* Zr2SiSe6 in P21/c, monoclinic: r²SCAN+rVV10 mean atomic volume 25.9 Å^3/atom
* RbLiFe2O4 in P6322: r²SCAN+U mean atomic volume 15.8 Å^3/atom
* SrCu3SbO5 in P1, triclinic: r²SCAN mean atomic volume 13.2 Å^3/atom
* Ba6Ni3ScHfOsO18 in R3m, rhombohedral: r²SCAN mean atomic volume 13.2 Å^3/atom
* YFeSi in P4/nmm, tetragonal: r²SCAN mean atomic volume 18.4 Å^3/atom
* BaV4Sb12 in Im-3, cubic: r²SCAN mean atomic volume 26.6 Å^3/atom
* Zr3Mo2Co2Si2 in Amm2, orthorhombic: r²SCAN mean atomic volume 16.3 Å^3/atom
* PtTi2Te4 in Cm: r²SCAN+rVV10 mean atomic volume 25.3 Å^3/atom
* Cu2Be2O5 in Pmna, orthorhombic: r²SCAN mean atomic volume 9.3 Å^3/atom
* TiO(NO3)2 in P21/m, monoclinic: r²SCAN+U+rVV10 mean atomic volume 12.0 Å^3/atom
* ScPS4 in P-1, triclinic: r²SCAN+rVV10 mean atomic volume 23.0 Å^3/atom
* Ge5Te3 in P21/m, monoclinic: r²SCAN+rVV10 mean atomic volume 28.9 Å^3/atom
* bromargyrite (AgBr): r²SCAN+rVV10 mean atomic volume 23.6 Å^3/atom; vs observed: volume = 24.07 Å³/atom (diffraction)
* BaCu2O3 in P41212, tetragonal: r²SCAN+U mean atomic volume 13.8 Å^3/atom
* Zr3CoZn in P4/mmm, tetragonal: r²SCAN mean atomic volume 18.8 Å^3/atom
* GaAl2V3O12 in P-1, triclinic: HSE mean atomic volume 12.0 Å^3/atom
* Ni2O(AsO4) in C2/c, monoclinic: r²SCAN+U mean atomic volume 11.1 Å^3/atom
* Na3Mn2P3 in R-3m, rhombohedral: r²SCAN mean atomic volume 23.2 Å^3/atom
* La2HfO2(AsO4)2 in Pbcn, orthorhombic, treated as non-magnetic: r²SCAN+rVV10 mean atomic volume 12.9 Å^3/atom
* SnN2O6 in P21, monoclinic: r²SCAN+rVV10 mean atomic volume 12.4 Å^3/atom
* Ni2HfO4 in P41, tetragonal: r²SCAN+U mean atomic volume 11.5 Å^3/atom
* MgFe9Ga2 in P-3m1, trigonal: r²SCAN mean atomic volume 12.4 Å^3/atom
* Ni3GaSi2 in P6/mmm, hexagonal: r²SCAN mean atomic volume 12.9 Å^3/atom
* Ba3(BO3)Br3 in P-1, triclinic: r²SCAN+rVV10 mean atomic volume 24.3 Å^3/atom
* Be3WMo2N6 in Cm, monoclinic: r²SCAN mean atomic volume 9.1 Å^3/atom
* Cs5AuSn4 in I-4, tetragonal: r²SCAN mean atomic volume 49.4 Å^3/atom
* Ca2CuTaO6 in P21/c, monoclinic: r²SCAN mean atomic volume 11.4 Å^3/atom
* Zr2GeO6 in C2/c, monoclinic: r²SCAN mean atomic volume 10.8 Å^3/atom
* SrC2 in P2, monoclinic: GGA-PBEsol mean atomic volume 16.6 Å^3/atom; vs observed: SrC2 (I4/mmm): volume = 19.09 Å³/atom (diffraction)
* ZrMo2O7 in P21/c, monoclinic: r²SCAN+rVV10 mean atomic volume 11.7 Å^3/atom
* Ag2Zn2SiO5 in C2, monoclinic: r²SCAN mean atomic volume 12.5 Å^3/atom
* Sr2SnWO6 in P1, triclinic: r²SCAN mean atomic volume 15.7 Å^3/atom